Computed values

Q: What does hybrid DFT (HSE06) give for TlSe-type TlInS2 (space group I4/mcm)?
A: The theoretical least direct gap is 1.40 eV and the theoretical band gap with spin-orbit coupling is 1.18 eV.
When TlInS2 (layered, C2/c) is measured, the smallest direct gap is 2.58 eV (10 K, absorption and reflection spectroscopy) and the band gap is 2.28 eV (fundamental absorption edge).

Task: estimate the r2SCAN+U result for Cu2NiSiO5 (space group C2/m).
Answer: largest atomic moment 1.71 μB, magnetisation 0.00 T and lead of parallel spins over the best other order -9 meV per magnetic atom

Q: What does hybrid DFT (HSE06) give for AgMg2InSe4 (space group Cm)?
A: The net magnetic moment is 0.00 μB/atom.

Q: What does hybrid DFT (HSE06) give for pyrochlore Dy2Sn2O7 (remark: 4f levels left out)?
A: The theoretical band gap is 4.60 eV.

Task: estimate the DFT (r2SCAN) result for a (021)-oriented TiWRe surface (space group Cmcm).
Answer: surface energy 3.51 J/m2

Task: estimate the DFT (r2SCAN) result for Al2GeO5 (space group Pnnm).
Answer: net magnetic moment 0.00 μB/atom

Task: estimate the DFT (r2SCAN) result for SrMg2N2 (space group P-3m1).
Answer: lattice thermal conductivity in its best direction at 300 K by the Boltzmann equation in r2SCAN 12.05 W/(m K)

Q: What does DFT (r2SCAN) give for YCo6P4 (space group P-6m2)?
A: The bulk modulus is 200 GPa.